Simulation summary

| Formula | Symmetry | System | Method | Remark | Result | experiment |
|---|---|---|---|---|---|---|
| Rb2CuAuCl2Br4 | I4/mmm, #139 | - | r2SCAN meta-GGA | - | electron band mass 0.25 m_e | - |
| C20H16Br4FeS8Se8 | P-1, #2 | - | rVV10 | - | D(E) averaged from about 0.4 eV below to about 0.4 eV above EF 0.124 states/eV per atom; spin polarisation of the electronic states near the Fermi level -42.02 %; maximum atom-resolved spin moment 3.596 Bohr magnetons | - |
| Ca3BeN2O | P4/mmm, #123 | - | HSE06 hybrid DFT | - | lowest optical phonon frequency at Γ (imaginary shown as negative) 127.9 cm⁻¹ | - |
| ordered Cd0.6Zn0.4Se0.6Te0.2S0.2 | Cm, #8 | - | BEEF-vdW | - | electron band mass 0.08 m_e | - |
| Co4Ni | Immm | - | EAM (force field) | - | lowest optical phonon frequency at Γ (imaginary shown as negative) 114.0 cm⁻¹ | - |
| L10 TiIr | - | -0.8% axial strain in the [110] direction | r2SCAN meta-GGA | - | computed band gap Eg 0.00 eV | unstrained TiIr (phase not stated): band gap 0 eV (a metal, no gap) |
| GaAl4BP6 | Cm, #8 | +2% axial strain in the [010] direction | GW (G0W0@PBEsol) | - | computed minimum direct band gap 1.802 eV | - |
| Ce2Ru2Al2C | C2/m, #12 | -1.5% axial strain along [100] at fixed cross-section | HSEsol | - | magnetization M 0.29 Bohr magnetons per atom | - |
| In4Al3Sb2As5 | R3m, #160 | biaxially strained by -1.6% in the (10-10) plane | r2SCAN meta-GGA | - | E_strain 5.075 meV atom⁻¹; mean biaxial stress (tension positive) -1.875 GPa | - |
| Rb3MnCl5 | I4/mcm, #140 | - | HSE06 hybrid DFT | - | mean atomic volume 32.6 Å³/atom | - |
| USb2 | P4/nmm, #129 | - | r2SCAN meta-GGA | not the ground state | mean atomic volume 28.0 Å³/atom | volume 26.59 Å³/atom (diffraction) |
| Cs2YbBrCl3 | Cmme, #67 | - | MACE-MPA-0 (machine-learned potential) | - | shear modulus (VRH average) 8.00 GPa; VRH-averaged elastic modulus E 20.49 GPa; highest zone-center phonon frequency of the computed cell 236.9 cm⁻¹; ΔE relative to the Immm configuration -2.475 meV atom⁻¹; polycrystalline Poisson's ratio ν (Hill average) 0.280; isotropic aggregate VP 2.622 km s⁻¹ | - |
| Sr2CaPBi | P4/mmm, #123 | - | DFT (PBEsol) | - | bulk modulus 35 GPa | - |
| Mg2InSbO6 | R3, #146 | -1% axial strain in the [0001] direction | HSE06 hybrid DFT | - | computed band gap Eg 4.14 eV | - |
| SrCa2As2 | P-3m1, #164 | - | r2SCAN+D3(BJ) | - | computed minimum direct band gap 2.283 eV | - |
| V2FePd5 | P-4m2, #115 | - | MACE-MPA-0 (machine-learned potential) | - | bulk modulus 160 GPa | - |
| Ba2MnSeO6 | P4/mmm | on the lattice of Ba2MnTeO6 | HSE06 hybrid DFT | - | magnetization M 0.36 Bohr magnetons per atom | - |
| Cu2InSn | Pmmn, #59 | starting from the P21/m structure | r2SCAN meta-GGA | - | E_form 0.00 eV/atom | - |
| MnCo | Pm-3m, #221 | - | PBEsol+DMFT | - | computed band gap Eg 0.00 eV | - |
| SiSe | Fm-3m | - | r2SCAN meta-GGA | - | computed band gap Eg 0.00 eV | - |
| IrCuAl2 | Cmme | -1.6% uniaxial strain along [010] | DFT-LDA | - | D(E) averaged from about 0.2 eV below to about 0.2 eV above EF 0.087 states/eV per atom | - |
| CrPtNi6 | P4/mmm, #123 | - | DFT (PBEsol) | - | mean atomic volume 11.1 Å³/atom | - |
| MnAl6Ge2 | P-62m | on the lattice of MnAl6Si2 | HSE06 hybrid DFT | - | bulk modulus 118 GPa | - |
| Pt2In3 | P-3m1 | -2% uniaxial strain along [11-20] | vdW-DF | - | D(E) averaged from about 0.2 eV below to about 0.2 eV above EF 0.258 states/eV per atom | - |
| Sc3As2Te | P-3m1, #164 | - | LDA+SOC | - | D(E) averaged from about 0.2 eV below to about 0.2 eV above EF 0.297 states/eV per atom | - |
| Pb2Ti4O9F2 | C2/m, #12 | biaxially strained by -1% in the (010) plane | optB88-vdW | - | harmonic mean of the directional hole effective masses 1.844 m_e | - |
| SnGe5SeTe5 | Cm, #8 | - | PET-OMat-S (machine-learned potential) | without LO-TO splitting | ω_max(Γ) 181 cm⁻¹ | - |
| ScFeCr2O6 | R3, #146 | - | LAK | not the ground state | magnetization M 1.10 Bohr magnetons per atom | - |
| N | Immm, #71 | P = 6 GPa | HSE06+D3 | doubtful: two programs disagree under rev-vdW-DF2 | unit-cell parameter c 4.209 angstrom | - |
| OsHBr2Cl4 | C2/m, #12 | (100)-plane biaxial strain: -3%, cell clamped out of plane | HSE06+D3 | - | magnetization M 0.38 Bohr magnetons per atom | - |
| NbSn | Pm-3m, #221 | - | optPBE-vdW | - | D(E) averaged from about 0.2 eV below to about 0.2 eV above EF 0.923 states/eV per atom; average vF 4.478 10⁵ m/s; E − E(I4/mmm) 178.6 meV atom⁻¹ | - |
| Y2Mn2Ga2B | C2/m, #12 | - | HISS | doubtful: it relaxed to a cell whose proportions differ from the given one's by over 8% | D(E) averaged from about 0.2 eV below to about 0.2 eV above EF 0.254 states/eV per atom | - |